* La3Ag2N (Cmmm): r2SCAN meta-GGA volume 24.4 Å³/atom
* Rb2PdC2 (P-3m1): r2SCAN meta-GGA volume 26.5 Å³/atom; vs measured: volume = 26.30 Å³/atom (diffraction)